When unstrained VO2 (P42/mnm) is measured, the volume is 9.77 Å³/atom (diffraction). rutile VO2 [P42/mnm] (-1.2% biaxial strain in the (001) plane) was studied in MACE-MPA-0 (machine-learned potential) (remark: doubtful: it relaxed to a cell whose proportions differ from the given one's by over 8%), where its volume per atom equals 10 Å3/atom.
Experiment gives AlPS4 (P222) a volume of 23.99 Å³/atom (diffraction). AlPS4 [P-42c] was studied in PET-MAD-S 1.6+D3(BJ) (machine-learned potential), where its volume per atom equals 24 Å3/atom.
Within r2SCAN meta-GGA, PdLi₂Br₄ [#123] is found to have a volume per atom of 26 Å3/atom.
Cu₃PSb [#187] (at 15 GPa) was studied in DFT (PBEsol), where its volume per atom equals 16 Å3/atom.
Within DFT (PBEsol), ordered Ge₀.₅Si₀.₅O₂ [#65] (+2.4% uniaxial strain along [100]) is found to have a volume per atom of 9 Å3/atom.
Zr2HfN3 [P-3m1] was studied in DFT (PBEsol), where its volume per atom equals 12 Å3/atom.
SrPbTi2O6 [Pmm2] was studied in DFT (PBEsol), where its volume per atom equals 12 Å3/atom.
Within GFN1-xTB (tight binding), SnGeC14 [P-4m2] is found to have a volume per atom of 7 Å3/atom.
Al₃B₅N₈ [#6] (at 2 GPa) was studied in PBE+D3(BJ), where its volume per atom equals 9 Å3/atom.
Within DFT (PBE), PdCoSi4 [P4/mmm] is found to have a volume per atom of 14 Å3/atom.
Within DFT (PBE), SnTiBa₂O₆ [#99] (-2% biaxial strain in the (001) plane) is found to have a volume per atom of 14 Å3/atom.
AsSbCl₃I₃ [#143] was studied in PBE+D3(BJ), where its volume per atom equals 35 Å3/atom.